Computed values

Task: estimate the r2SCAN+rVV10 result for trigonal Mo$_3$Se$_4$Te$_2$ [P$\bar{3}$m1].
Answer: lowest Γ-point phonon frequency excluding acoustic modes (imaginary reported as negative) 12.53 cm⁻¹

Q: What does PBEsol give for CsCl-type cesium iodide [Pm$\bar{3}$m]?
A: The ν$_{VRH}$ is 0.244, the longitudinal sound velocity v$_l$ (polycrystalline) is 2.227 km s⁻¹, the aggregate shear-wave velocity V$_S$ is 1.296 km s⁻¹ and the θ$_D$ from elastic constants is 119.8 K.
Experimentally, CsI (Pm-3m) has a Poisson's ratio of 0.255 (CsCl type, 286 K, Hill average of single-crystal elastic constants, ultrasonic pulse), a longitudinal speed of sound of 2.225 km/s (CsCl type, 286 K, Hill average from single-crystal constants, ultrasonic pulse), a transverse speed of sound of 1.267 km/s (CsCl structure, polycrystal, derived from elastic constants and density, VRH average) and a Debye temperature of 125.6 K (from elastic constants, elastic constants at 4.2 K).

Q: What does PBEsol+DMFT give for Hf4Zr2TiCrN4 [Imm2]?
A: The long-time d-shell moment in the paramagnet (maximum over sites) is 1.733 μ_B, the max. instantaneous d moment is 2.682 μ_B and the quasi-particle mass in units of the bare band mass is 1.767.

Q: What does r2SCAN+D4 give for AgInSe2 [R-3m] (-1.5% biaxial strain in the (11-20) plane)?
A: The average volume per atom is 22 A^3/atom.
In experiments on unstrained AgInSe2 (I-42d), the volume is 27.27 Å³/atom (diffraction).

Q: What does r2SCAN+D3(BJ) give for Pt3S4Te2 [C2/m]?
A: The average volume per atom is 22 A^3/atom.

Task: estimate the PBEsol result for Fr2Se2S [Cmc21] (remark: doubtful).
Answer: ε$_∞$ (isotropic average) 4.896 and orientationally averaged refractive index in the long-wavelength limit 2.213

Q: What does rVV10 give for trigonal ordered W$_{0.25}$Mo$_{0.75}$S$_{1.5}$Te$_{0.5}$ [P3m1]?
A: The lowest Γ-point phonon frequency excluding acoustic modes (imaginary reported as negative) is 16.75 cm⁻¹.

Q: What does r2SCAN+rVV10 give for trigonal ZrSnSe$_3$Te [P3m1]?
A: The formation energy from the elements is -0.9 eV per atom.